DFT results

With r2SCAN+SOC, we obtain for HfNbO4(100) (#59) (5.4 Å thick) an electronic DOS in a window of about ±0.2 eV centered on the Fermi energy of 0.277 states/eV per atom.
Measurements on bulk In2O3 (corundum (α), R-3c) find an optical gap of 3.7 eV. Calculations on the (0001) surface plane of corundum-type indium oxide (R$\bar{3}$c, rhombohedral) (7.3 Å slab) with HSE06@PBE yield a theoretical electronic band gap of 3.01 eV.
Calculations on the (010) surface plane of zinc germanium nitride (P2$_1$/c, monoclinic) (9.6 Å slab) with DFT (PBEsol) yield a ⟨d$_{NN}$⟩ of 1.871 angstrom, a z$_{max}$ − z$_{min}$ of the slab's atomic positions of 8.118 angstrom and a minimum distance between any two atoms of 1.763 angstrom.
As measured, Co3B (Pnma) has a saturation moment per atom of 0.84 μB (printed per 3d atom). Calculations on tricobalt boride (Pnma, orthorhombic) with DFT-LDA yield a magnetic moment of 0.77 Bohr magnetons per atom.
Calculations on TaVNb$_4$N$_6$ (P$\bar{6}$2m, hexagonal) with SCAN yield an electronic DOS in a window of about ±0.4 eV centered on the Fermi energy of 0.107 states/eV per atom.
With vdW-DF-cx, we obtain for a two-dimensional structure of 1T-hafnium disulfide (P$\bar{3}$m1, trigonal) (2L) a cleaving energy of 0.36 J m-2.
Experiment gives ZrTiO4 (alloy, Pbcn) a band gap of 3.65 eV (diffuse reflectance at room temperature). Calculations on zirconium titanate (P2$_1$2$_1$2, orthorhombic) with HSE06 hybrid DFT yield a theoretical direct band gap of 4.167 eV.
Calculations on AgBiPCl (R3m, rhombohedral) with PET-MAD-S 1.6+D3(BJ) (machine-learned potential) yield an elastic tensor component C$_{44}$ of 4.41 GPa and a Hill-averaged Poisson ratio of 0.427.